Simulation summary

* CoZr4N5 (space group I4/m), non-spin-polarized: r²SCAN+rVV10 N(E) within ~0.4 eV of EF 0.552 states/eV per atom
* Sc8AsPBi6 (space group Immm), (100) plane strained biaxially by +1%, remaining dimensions unchanged: DFT (LDA) N(E) within ~0.4 eV of EF 0.292 states/eV per atom
* selenospinel CuRh2Se4: WC N(E) within ~0.4 eV of EF 0.457 states/eV per atom
* VO2 (space group Pa-3): SOGGA11 N(E) within ~0.4 eV of EF 0.711 states/eV per atom, spin polarization near the Fermi level 93.94 %, highest spin magnetic moment among all atomic sites 1.066 μB
* MnAlGe (space group Pmmn), up-down-up-down spin configuration: DFT (LDA) N(E) within ~0.4 eV of EF 0.974 states/eV per atom, highest spin magnetic moment among all atomic sites 0.000 μB [experiment: MnAlGe (P4/nmm): ordered moment 1.4 μB (powder, for Mn, neutron diffraction)]
* TaW4MoN6 (space group P-6m2), biaxially strained by +3% in the (11-20) plane: DFT-PBEsol N(E) within ~0.4 eV of EF 0.507 states/eV per atom, E_strain 42.12 meV atom⁻¹, mean biaxial stress (tension positive) 21.70 GPa
* Ta2Nb2MoP5 (space group P-6m2), P-6m2 order with 7% unlike pairs: DFT-PBEsol N(E) within ~0.4 eV of EF 0.301 states/eV per atom, energy relative to the P-6m2 ordering with 13% unlike pairs -2.898 meV atom⁻¹
* Mg3MoN3 (space group Cmcm), biaxially strained by +1.6% in the (001) plane: hybrid DFT (HSE06) N(E) within ~0.4 eV of EF 0.081 states/eV per atom